First-principles data

PtSnS (Pca21) by r2SCAN+rVV10 → formation energy from the elements -0.68 eV per atom
MnTe (P4/nmm) by r2SCAN meta-GGA → volume 30.8 Å³/atom [expt.: MnTe (P63/mmc): volume = 26.62 Å³/atom (diffraction)]